Calculated properties

Q: What does PBEsol+DMFT give for TiTa2CN2 in P3m1?
A: The maximum PM-phase persistent d-shell moment is 0.183 μ_B, the max. d-shell μ_inst is 1.432 μ_B and the quasi-particle mass in units of the bare band mass is 1.146.

Q: What does DFT-r2SCAN give for wakefieldite (yttrium orthovanadate)?
A: The bulk modulus K is 141 GPa.
Experiment gives it a bulk modulus of 130 GPa (powder, high-pressure X-ray diffraction in nitrogen).

Task: estimate the DFT-PBEsol result for NaLi5O6 in Cm, no. 8.
Answer: static relative permittivity 11.1

Task: estimate the rVV10 result for selenium(IV) oxide in Pmc2_1, no. 26 ([010] axis strained uniaxially by +2%) (remark: doubtful: it relaxed to a cell whose proportions differ from the given one's by over 8%).
Answer: atomic volume 14.7 A^3/atom
As measured, unstrained SeO2 (P42/mbc) has a volume of 14.75 Å³/atom (286 K, diffraction).

Task: estimate the DFT-HSE06 result for Sr2Mg3O5 in Immm, no. 71 ([001] axis strained uniaxially by +1.6%).
Answer: theoretical band gap 3.30 eV

Task: estimate the DFT-r2SCAN result for KAg2RhF6 in R-3, no. 148.
Answer: lowest optical phonon frequency at Γ (imaginary shown as negative) 58.18 cm^-1, direction-averaged optical dielectric constant 2.824, isotropically averaged refractive index n(λ → ∞) 1.681 and birefringence (ne − no) -0.016

Task: estimate the DFT-r2SCAN result for chalcopyrite CuBS2 (biaxial ε∥ = +1.5%, (100) plane).
Answer: atomic volume 14.3 A^3/atom

Q: What does r²SCAN+rVV10 give for SnGeSeTe in Pmn2_1, no. 31?
A: The atomic volume is 27.8 A^3/atom.